Compound; Space group; System; Functional; Remark; Result; experiment
HfTeF2; R3m; -; DFT-HSE06; -; "volumetric mass density 8.771 g/cm^3; mean NN distance 2.386 Å; lattice parameter along the a axis 3.836 Å; c lattice constant 15.34 Å; average of the 6 shortest interatomic distances from the F site 2.290 Å"; -
sodium hexafluorobismuthate (NaBiF6); P312; -; PET-MAD-S 1.6 (machine-learned potential); -; volume per atom 15.5 Å³/atom; NaBiF6 (R-3): volume 16.36 Å³/atom (diffraction)
Ti3C2N; I4/mmm; on the lattice of Zr3C2N; DFT-r2SCAN; -; "mean NN distance 2.324 Å; average of the 6 shortest interatomic distances from the Ti site 2.335 Å"; -
NbOClBr2; C2; -; r2SCAN+D3(BJ)-ATM; -; electron band mass 3.83 m_0; -
AcAgOS; P4/nmm; -; DFT-HSE06; -; ΔE_f -2.12 eV atom⁻¹; -
Ag3Al; Pmm2; -; DFT-r2SCAN; doubtful: the k-mesh, or the interpolation on it, may be too coarse; density of states within about 0.2 eV of the Fermi energy 0.278 states/eV per atom; -
TiMo2Ru; I4/mmm; -; DFT-r2SCAN; -; density of states within about 0.2 eV of the Fermi energy 0.438 states/eV per atom; -
CaPd2As2P2; Immm; -; optB86b-vdW; doubtful: the cell and its end members may not have kept one structure; CaPd2P4–CaPd2As4 mixing energy (I4/mmm endmembers as reference) 32.62 meV/atom; -
MgAgBi; P6_3mc; -; SevenNet-0 (machine-learned potential); -; "elastic stiffness constant C11 53.13 GPa; elastic stiffness constant C12 58.79 GPa; elastic stiffness constant C13 41.94 GPa; elastic stiffness constant C33 47.09 GPa; elastic stiffness constant C44 5.41 GPa"; -
Hf2CuIn; P4/mmm; -; DFT-HSE06; -; lowest optical phonon frequency at Γ (imaginary shown as negative) 76.79 1/cm; -
potassium fluoride (KF); Fm-3m; -; HSE06+BSE; -; "binding energy of the lowest Q = 0 exciton 1.686 eV; optical gap (lowest bright exciton) 6.397 eV; real part of the complex refractive index at 589 nm with excitonic effects 1.480"; exciton binding energy 900 meV, or 0.9 eV (Frenkel exciton), refractive index 1.355 (extrapolated to infinite wavelength)
NbTi2Ru3; P4/mmm; -; DFT-r2SCAN; -; density of states within about 0.2 eV of the Fermi energy 0.533 states/eV per atom; -